Simulation summary

AlSiP₃ in Pnma, no. 62 by r2SCAN -> orientationally averaged coefficient of linear thermal expansion αL at 300 K from fully quasiharmonic r²SCAN calculations 7.1 ×10⁻⁶ K⁻¹, absolute ratio of negative- to positive-Grüneisen mode contributions to thermal expansion at 300 K, calculated with r²SCAN 0.00 %, r²SCAN coefficient of thermal expansion along the direction of lowest expansion at 300 K 3.4 ×10⁻⁶ K⁻¹, r2SCAN linear thermal expansion coefficient (LTEC) along the direction of maximum expansion at 300 K 8.9 ×10⁻⁶ K⁻¹
CsCl-type InNi by r2SCAN -> orientationally averaged coefficient of linear thermal expansion αL at 300 K from fully quasiharmonic r²SCAN calculations 20.7 ×10⁻⁶ K⁻¹, absolute ratio of negative- to positive-Grüneisen mode contributions to thermal expansion at 300 K, calculated with r²SCAN 0.00 %, thermal stress coefficient on Si (CTE from r2SCAN) 2.91 MPa/K
FeCo in Fd-3m by r2SCAN -> orientationally averaged coefficient of linear thermal expansion αL at 300 K from fully quasiharmonic r²SCAN calculations 9.1 ×10⁻⁶ K⁻¹, absolute ratio of negative- to positive-Grüneisen mode contributions to thermal expansion at 300 K, calculated with r²SCAN 0.00 %
Ir₃Ge₇ in Im3̄m, no. 229 by r2SCAN -> orientationally averaged coefficient of linear thermal expansion αL at 300 K from fully quasiharmonic r²SCAN calculations 9.9 ×10⁻⁶ K⁻¹, absolute ratio of negative- to positive-Grüneisen mode contributions to thermal expansion at 300 K, calculated with r²SCAN 0.00 %
fcc Ir in Fm-3m by r2SCAN -> orientationally averaged coefficient of linear thermal expansion αL at 300 K from fully quasiharmonic r²SCAN calculations 6.7 ×10⁻⁶ K⁻¹, absolute ratio of negative- to positive-Grüneisen mode contributions to thermal expansion at 300 K, calculated with r²SCAN 0.00 % [lab value: linear thermal expansion coefficient 6.8 10⁻⁶/K (approximate design value)]
BeGeP2 in I-42d by r2SCAN -> orientationally averaged coefficient of linear thermal expansion αL at 300 K from fully quasiharmonic r²SCAN calculations 5.3 ×10⁻⁶ K⁻¹, absolute ratio of negative- to positive-Grüneisen mode contributions to thermal expansion at 300 K, calculated with r²SCAN 2 %
CuSrNa in P3̄m1, no. 164 by r2SCAN -> orientationally averaged coefficient of linear thermal expansion αL at 300 K from fully quasiharmonic r²SCAN calculations 29.6 ×10⁻⁶ K⁻¹, absolute ratio of negative- to positive-Grüneisen mode contributions to thermal expansion at 300 K, calculated with r²SCAN 6 %, Eα² at 300 K (Young's modulus E, mean linear CTE α from r2SCAN) 10.9 J/(m³ K²)
Zn₃V₂O₈ (zinc orthovanadate) in Cmce, no. 64 by r2SCAN -> orientationally averaged coefficient of linear thermal expansion αL at 300 K from fully quasiharmonic r²SCAN calculations 11.2 ×10⁻⁶ K⁻¹, absolute ratio of negative- to positive-Grüneisen mode contributions to thermal expansion at 300 K, calculated with r²SCAN 0.00 % [lab value: linear thermal expansion coefficient 18.1 10⁻⁶/K (298 to 873 K, mean coefficient)]
GaLaOSe₂ in Pca2₁, no. 29 by r2SCAN -> orientationally averaged coefficient of linear thermal expansion αL at 300 K from fully quasiharmonic r²SCAN calculations 10.8 ×10⁻⁶ K⁻¹, absolute ratio of negative- to positive-Grüneisen mode contributions to thermal expansion at 300 K, calculated with r²SCAN 0.00 %
NaLa2TaO6 in P21/c by r2SCAN -> orientationally averaged coefficient of linear thermal expansion αL at 300 K from fully quasiharmonic r²SCAN calculations 11.6 ×10⁻⁶ K⁻¹, absolute ratio of negative- to positive-Grüneisen mode contributions to thermal expansion at 300 K, calculated with r²SCAN 0.00 %, r²SCAN coefficient of thermal expansion along the direction of lowest expansion at 300 K 5.5 ×10⁻⁶ K⁻¹, r2SCAN linear thermal expansion coefficient (LTEC) along the direction of maximum expansion at 300 K 17.1 ×10⁻⁶ K⁻¹
Ca2Hf7O16 in R-3 by r2SCAN -> orientationally averaged coefficient of linear thermal expansion αL at 300 K from fully quasiharmonic r²SCAN calculations 7.6 ×10⁻⁶ K⁻¹, absolute ratio of negative- to positive-Grüneisen mode contributions to thermal expansion at 300 K, calculated with r²SCAN 0.00 %
Cu₂SiSe₂S in Cmc2₁, no. 36 by r2SCAN -> orientationally averaged coefficient of linear thermal expansion αL at 300 K from fully quasiharmonic r²SCAN calculations 12.2 ×10⁻⁶ K⁻¹, absolute ratio of negative- to positive-Grüneisen mode contributions to thermal expansion at 300 K, calculated with r²SCAN 1 %